Calculated properties

As measured, Ba2SiO4 (Pnma) at ambient pressure has a volume of 15.84 Å³/atom (diffraction).
Q: What does rigid-ion Morse (force field) give for orthorhombic dibarium silicate (at 3 GPa)?
A: The volume is 15.8 Å³ per atom.